## praseodymium arsenide [Fm-3m], using the r2SCAN-rVV10 relaxed structure
HSE06 results
remark: 4f levels left out
computed band gap Eg: 0.0 eV

## monoclinic gallium telluride
PBE0 results
V/N: 33 Å³ per atom
lab value: volume 29.94 Å³/atom (diffraction)